Computed values

In the lab, NiSi (Pnma) shows a highest zone-centre phonon of 398 cm⁻¹ (film, Raman scattering at room temperature).
Task: estimate the DFT (r2SCAN) result for B20 NiSi (space group P213) (remark: without LO-TO splitting).
Answer: top optical phonon 389 cm⁻¹

Task: estimate the DFT (r2SCAN) result for IrSi3P2 (space group P1, #1) (remark: without LO-TO splitting).
Answer: top optical phonon 552 cm⁻¹

Q: What does DFT (r2SCAN) give for Ag6TaF12 (space group R-3, #148) (remark: without LO-TO splitting)?
A: The top optical phonon is 679 cm⁻¹.

Task: estimate the DFT (r2SCAN) result for Sr2Zn3As2O2 (space group I4/mmm) (remark: without LO-TO splitting).
Answer: top optical phonon 480 cm⁻¹